PW91 run on WC-type molybdenum monophosphide finished: volume = 15 Å³ per atom; vs lab value: volume = 14.35 Å³/atom (diffraction)
DFT (LDA) run on bcc lanthanum metal finished: volume = 35 Å³ per atom; vs lab value: La (Fm-3m): volume = 37.30 Å³/atom (diffraction)
DFT-PBE run on Mn20Ni3C6 (R3m) finished: volume = 10 Å³ per atom
MACE-MPA-0 (machine-learned potential) run on tetragonal Lu-Ag-Ga compound Lu2AgGa (P4/mmm, No. 123), at 6 gigapascals finished: volume = 20 Å³ per atom
SevenNet-0 (machine-learned potential) run on 2H-silver gallate (P63/mmc, No. 194) finished: volume = 13 Å³ per atom; vs lab value: AgGaO2 (Pna21): volume = 13.59 Å³/atom (293 K, diffraction)
MACE-MPA-0 (machine-learned potential) run on Mn2NiCu (R3m) finished: volume = 11 Å³ per atom
rSCAN run on tetragonal ordered Sn0.2Si0.3Ge0.5 (I-4m2, No. 119), (001)-plane biaxial strain: +1.2% finished: volume = 25 Å³ per atom
PET-OMAD-S (machine-learned potential) run on monoclinic Cu2NCl (C2, No. 5) finished: volume = 14 Å³ per atom
DFT-PBE run on tetragonal lead antimonide PbSb (I-4m2, No. 119) finished: volume = 32 Å³ per atom
PET-MAD-S 1.6 (machine-learned potential) run on Ba2PbSn3O9 (P4/mmm) finished: volume = 14 Å³ per atom
DFT (LDA) run on Mn3AlC (Pm-3m) finished: volume = 10 Å³ per atom
DFT-r2SCAN run on hexagonal La-Hg compound LaHg2 (P6/mmm, No. 191) finished: volume = 27 Å³ per atom; vs lab value: volume = 25.83 Å³/atom (diffraction)